Formula, Space group, System, Method, Remark, Result, experimental value
ZnY3C, Pm-3m, -, HSE06, -, D(E) averaged from about 0.2 eV below to about 0.2 eV above E_F 1.096 states/eV per atom, -
ordered Na2CdSTe0.5Se0.5, Cm, -, HSE06, -, theoretical band-gap energy 2.02 eV, -
K2Cd2SSe2, C2/m, -, r²SCAN, -, mean atomic volume 29.8 A^3/atom, -
half-Heusler NbIrGe, -, -, MACE-MPA-0 (machine-learned potential), -, B_0 182 GPa, -
Mn2FeCoAs8, C2/m, -, r²SCAN, doubtful: it relaxed to a cell whose proportions differ from the given one's by over 8%, mean atomic volume 16.6 A^3/atom, -
CaPdF6, Fm-3m, -, WC, -, mean atomic volume 17.6 A^3/atom, CaPdF6 (R-3): volume 14.18 Å³/atom (diffraction)
ordered Sn1.25Si0.75Pb, P3m1, with the lattice vectors of Sn5Ge4Si3, r²SCAN, without LO-TO splitting, highest optical phonon frequency at Γ 399 cm^-1, -
Cs4In4PoTe3, I4mm, -, vdW-DF-C09, -, mean atomic volume 41.7 A^3/atom, -
VSn3, I4/mmm, -, HSE06, -, theoretical band-gap energy 0.00 eV, -
Mo4ZnGaC2, P-6m2, -, LDA, -, formation energy per atom -0.15 eV per atom, -
InAl7N5As3, Pm, -, PBEsol, -, mean atomic volume 14.9 A^3/atom, -
ordered Cd0.75Hg0.25Te, Amm2, -, r²SCANh, -, excess enthalpy over a mechanical mixture of P42/mnm CdTe and P42/mnm HgTe 1.042 meV per atom, -
TiMo3, Immm, -, PBEsol, -, mean atomic volume 15.2 A^3/atom, -
KIrS2, P-3m1, -, PBEsol, -, Debye temperature Θ_D from the average sound velocity 318.1 K, -
ordered BaS0.25Se0.75, R-3m, -, TASK, -, direction-averaged hole mass m_h (harmonic mean) 0.677 m₀, -
hexagonal TiB2, -, "(10-10) biaxial strain, ε_∥ = +2.4%, ε_⊥ = 0", HSEsol, without LO-TO splitting, highest optical phonon frequency at Γ 916 cm^-1, -
KBiTe2, R-3m, -, PET-OMAD-S (machine-learned potential), -, mean atomic volume 36.2 A^3/atom, -
SrNi2As2, I4/mmm, ε_biax = +3% in the (100) plane, r²SCAN, -, lowest q = 0 optical phonon frequency ν_opt (minus sign if imaginary) -38.98 cm^-1, -
ordered Mg0.5Cd0.5S, P4/mmm, with the lattice vectors of MgCdSe2, rev-vdW-DF2, -, lowest q = 0 optical phonon frequency ν_opt (minus sign if imaginary) 38.31 cm^-1, -
Fe2Ga2Ge, P-3m1, -, PBEsol, not the ground state, total magnetic moment per atom 0.52 Bohr magnetons per atom, -
TiCu3, Fm-3m, -, r²SCAN+D3(BJ), -, D(E) averaged from about 0.2 eV below to about 0.2 eV above E_F 0.677 states/eV per atom; average electron speed at the Fermi level 3.553 10⁵ m/s, -
RbSiH2, C2, "(100) biaxial strain, ε_∥ = +2%, ε_⊥ = 0", r²SCAN, -, low-frequency dielectric constant 5.7, -
NaZnSO4F, C2/c, -, HSE06, without LO-TO splitting, highest optical phonon frequency at Γ 1173 cm^-1, -
TiCuAl2, P4/mmm, -, PBEsol, -, intrinsic resistivity at 300 K 11.2 μΩ cm, -